Computed values

[r2SCAN+rVV10] CdP2 (I4_122): atomic volume = 22.0 Å^3/atom; vs experiment: CdP2 (Pna21): volume = 23.07 Å³/atom (diffraction)